Computed values

With DFT-r2SCAN, we obtain for C18H8N4O2 [No. 12] (P = 0.5 GPa) a calculated band gap of 1.7 eV. Calculations on Pb5CdSe3Te3 [P3m1] with MACE-MPA-0 (machine-learned potential) (remark: without LO-TO splitting) yield a highest zone-center phonon of 158 cm-1. With rSCAN, we obtain for barium metastannate [No. 148] (P = 20 GPa) a calculated smallest direct gap of 4.292 eV. In experiments on BaSnO3 (cubic perovskite, Pm-3m) at ambient pressure, the smallest direct gap is 3.1 eV (single crystal, optical transmission). Calculations on PbBiAsSe5 [No. 2] with DFT-HSE06 yield a volume of 30 Å³/atom. Calculations on BAl3P2As2 [Cmm2] with DFT-PBEsol yield a longitudinal speed of sound in a polycrystal of 7.011 km/s, a transverse speed of sound in a polycrystal of 4.006 km/s and an elastic Debye temperature of 495.4 K. With DFT-HSE06, we obtain for Pb2SnSTe2 [No. 139] (P = 4.5 GPa) a calculated band gap of 0.3 eV. With HLE16, we obtain for C10H24As2O4 [No. 12] (remark: doubtful) an electron effective mass of 2.34 m_e. Calculations on FeCo2PtN [No. 123] with SevenNet-0 (machine-learned potential) yield an elastic constant C44 of 52.45 GPa, a Poisson's ratio (Hill average) of 0.331, a longitudinal speed of sound in a polycrystal of 4.910 km/s, a transverse speed of sound in a polycrystal of 2.467 km/s and an elastic Debye temperature of 373.5 K. With rMS-RPBEl, we obtain for YCrGa5 [No. 123] (spin-paired calculation) a density of states within about 0.4 eV of the Fermi level of 0.739 states/eV per atom and an energy relative to the ferromagnetic start of 673.6 meV per Cr atom. With revTPSS, we obtain for Y3InN2 [P63/mmc] a density of states within about 0.4 eV of the Fermi level of 0.384 states/eV per atom. Calculations on Mn3Co4 [No. 139] with MACE-MPA-0 (machine-learned potential) yield a shear modulus (Hill average) of 82.27 GPa, a Young's modulus (Hill average) of 208.7 GPa, an elastic constant C11 of 208.2 GPa, an elastic constant C12 of 116.5 GPa, an elastic constant C13 of 126.4 GPa and an elastic constant C33 of 196.4 GPa. With DFT-r2SCAN, we obtain for TiNbS4 [No. 12] a volume of 22 Å³/atom. With DFT (LDA), we obtain for ScPt5As [P4/mmm] a density of states within about 0.2 eV of the Fermi level of 0.198 states/eV per atom. With rSCAN, we obtain for ZrNi2Al5 [No. 139] a calculated band gap of 0.0 eV. Calculations on AuCuIn2Bi4 [P3m1] (-0.5% biaxial strain in the (0001) plane) with N12 yield a calculated band gap of 0.0 eV. With DFT-PBEsol, we obtain for chalcopyrite magnesium germanium diarsenide (under biaxial strain of +1.2% in the (100) plane) a hole mass (harmonic mean over directions) of 0.129 m_e, an energy relative to the unstrained cell of 1.583 meV/atom and a mean in-plane stress, positive in tension of 0.870 GPa. With WC, we obtain for BaSrPb2Te4 [No. 10] a hole mass (harmonic mean over directions) of 0.357 m_e. Calculations on Ba2FePtO6 [Fm-3m] (+0.8% biaxial strain in the (110) plane) with OFR2 yield a magnetic moment of 0.6 μB/atom. With DFT-HSE06, we obtain for Hf4Mn2Fe3Co3 [No. 166] a density of states within about 0.4 eV of the Fermi level of 0.350 states/eV per atom, a spin polarisation near the Fermi level of 5.50 % and a largest spin moment on one atom of 3.192 μB. Calculations on InB3N2P2 [Pmm2] (+3% biaxial strain in the (010) plane, other dimensions held) with AK13 yield a reflectance at 589 nm of 29.17 %, a refractive index at 589 nm of 2.727, an extinction coefficient at 589 nm of 1.228, a refractive index at 193 nm of 2.961 and an extinction coefficient at 193 nm of 0.868. Calculations on Sr2TeSe2 [No. 139] (P = 3 GPa) with vdW-DF-cx yield a volume of 28 Å³/atom. Calculations on Ta2Ni5Pd5 [Pmmm] (-3% uniaxial strain along [010]) with DFT-r2SCAN yield a longest distance from Ta to its first shell of neighbours of 2.690 Å and a mean transverse strain of 1.194 %. With HSE06+D3, we obtain for C2H6Hg [No. 14] a density of 3.797 g/cm³, a mean distance to the nearest neighbour of 1.204 Å, a lattice constant a of 7.431 Å, a lattice constant b of 7.902 Å, a lattice constant c of 7.822 Å and a β of the conventional cell of 118.5 °. Calculations on CaAg2GeS4 [No. 121] with DFT (LDA) (remark: doubtful: it includes the strain energy of another functional's geometry) yield a formation energy of -0.8 eV/atom. Calculations on hcp cobalt metal [No. 194] (-2.4% uniaxial strain parallel to [1-100]) with DFT-PBEsol yield a lattice constant a of 2.415 Å, a lattice constant c of 3.975 Å, a density of 9.579 g/cm³, a mean distance to the nearest neighbour of 2.415 Å, a shortest distance from Co to its first shell of neighbours of 2.415 Å and a longest distance from Co to its first shell of neighbours of 2.481 Å. Experiment gives unstrained Co (hcp, P63/mmc) a density of 8.85 g/cm³ (298 K). Experiment gives unstrained Co (α, hcp, P63/mmc) a = 2.502, c = 4.061 Å (298 K). With BLYP, we obtain for NaHg2GaS4 [I-42m] (on the lattice of AgHg2GaS4) a calculated band gap of 0.7 eV. With DFT-HSE06, we obtain for rhombohedral tetraaluminium tricarbide (shear strain of +3.38% between the [0001] and [11-20] directions) a calculated band gap of 2.1 eV. Experiment gives unstrained Al4C3 (R-3m) a band gap of 3.0 eV (approximate value). Calculations on HgZn3S3Te [No. 160] (under biaxial strain of +1.6% in the (0001) plane, other dimensions fixed) with PET-MAD-S 1.6 (machine-learned potential) yield an energy relative to the unstrained cell of 4.601 meV/atom and a mean in-plane stress, positive in tension of 1.941 GPa. With PET-OMat-S (machine-learned potential), we obtain for InGa2Al3As6 [No. 156] a bulk modulus of 61 GPa. With GAM, we obtain for HfFe3PtNi [No. 25] (P = 2.5 GPa) a magnetic moment of 1.4 μB/atom. Calculations on ZrSi5N8 [No. 82] with GFN1-xTB (tight binding) yield a volume of 11 Å³/atom. Calculations on VSn2S4Se2 [No. 8] ((001)-layered antiferromagnetic order) with r2SCAN+D3(BJ) (remark: doubtful: so small a gap may close between the k-points) yield a calculated band gap of 0.0 eV.